Q: What does r2SCAN+D3(BJ)-ATM give for AlLiMg₂O₄ [I-42m] (remark: doubtful: it includes the strain energy of another functional's geometry)?
A: The formation energy from the elements is -2.91 eV per atom.

Task: estimate the OFR2 result for aluminium thiophosphate [I-4] ((001) biaxial strain, ε = +1%).
Answer: strain energy 0.186 meV/atom and mean in-plane stress σ∥ (positive = tensile) 0.214 GPa

Task: estimate the PET-MAD-S 1.6 (machine-learned potential) result for GeTiZn₂ [P4/mmm].
Answer: C44 57.40 GPa, νH 0.277, speed of sound (longitudinal, polycrystalline) 5.016 km s⁻¹, S-wave velocity of the polycrystalline material 2.787 km s⁻¹ and elastic-constant Debye temperature TD 377.3 K

Q: What does r2SCAN meta-GGA give for Ge₃P₄ [P31c]?
A: The mean atomic volume is 22.1 Å^3/atom.

Task: estimate the DFT (PBEsol) result for Au₂Cs₂Te₄Th [C2/m] (remark: doubtful).
Answer: static relative permittivity 12.4

Task: estimate the DFT (PBEsol) result for Pt2Pd2CoNi3 [C2/m].
Answer: compression modulus 231 GPa

Task: estimate the r2SCAN meta-GGA result for CoZr₂ [I4/mcm].
Answer: mean atomic volume 18.4 Å^3/atom
Measurements on it find a volume of 18.62 Å³/atom (diffraction).

Task: estimate the DFT (PBEsol) result for Ag2TeI4 [I4/m].
Answer: calculated smallest direct gap 1.517 eV

Q: What does mBEEF give for BaGeSnZn₂ [Imm2]?
A: The density of electronic states g(E) within roughly 0.2 eV on either side of the Fermi level is 0.266 states/eV per atom.

Q: What does r2SCAN meta-GGA give for AsNb₃ [Pm-3n] (remark: doubtful)?
A: The density of electronic states g(E) within roughly 0.2 eV on either side of the Fermi level is 0.504 states/eV per atom.

Task: estimate the LAK result for CrNb₃V₂ [Cmmm] ((001) biaxial strain, ε = +3.6%).
Answer: calculated E_gap 0.00 eV

Q: What does r2SCAN+rVV10 give for CrSe₈V₃ [P-3m1]?
A: The formation energy from the elements is -0.79 eV per atom.

Task: estimate the AM05 result for Ca₂CuMg₃ [R-3m].
Answer: density of electronic states g(E) within roughly 0.2 eV on either side of the Fermi level 0.687 states/eV per atom

Task: estimate the r2SCAN meta-GGA result for In2BP3 [Imm2].
Answer: direction-averaged hole mass mh (harmonic mean) 0.191 m0

Q: What does r2SCAN meta-GGA give for anti-CdI2-type dititanium monoxide (-2% [1-100] uniaxial strain) (remark: without LO-TO splitting)?
A: The highest Γ-point phonon frequency is 505 cm^-1.

Task: estimate the r2SCAN meta-GGA result for MoO₈SiY₂ [I-4] ((001) biaxial strain, ε = +1.2%).
Answer: static relative permittivity 15.7

Q: What does rVV10 give for Br₂Se₂Zr [C2/m] ((001) biaxial strain, ε = -2.4%)?
A: The strain energy is 9.098 meV/atom and the mean in-plane stress σ∥ (positive = tensile) is -2.256 GPa.

Q: What does vdW-DF2 give for BS₃Y [C2/m] ((001) biaxial strain, ε = +0.75%)?
A: The mean atomic volume is 19.9 Å^3/atom.

Q: What does MACE-MPA-0 (machine-learned potential) give for AgGa₂NaTe₄ [I-4]?
A: The formation energy from the elements is -0.45 eV per atom.

Q: What does DFT (PBEsol) give for ordered In₀.₂Al₀.₈Sb [I-4m2]?
A: The calculated E_gap is 1.00 eV.

Task: estimate the HSE06 hybrid DFT result for aluminium monoxycarbide [P-4m2] (remark: doubtful: it includes the strain energy of another functional's geometry).
Answer: energy per atom referenced to the R-3m structure 20.86 meV/atom

Task: estimate the PET-MAD-S 1.6 (machine-learned potential) result for AgAl₇Ca₂ [P-4m2].
Answer: compression modulus 61 GPa

Q: What does r2SCAN meta-GGA give for Li3NbO4 [I4/mmm]?
A: The lowest optical phonon frequency at Γ (imaginary shown as negative) is -149.7 cm^-1, the mean electronic dielectric constant ε∞ is 4.509 and the long-wavelength refractive index n∞ averaged over polarisation directions is 2.123.

Q: What does MACE-MPA-0 (machine-learned potential) give for Au₂Nb₂W [I4/mmm]?
A: The formation energy from the elements is -0.06 eV per atom.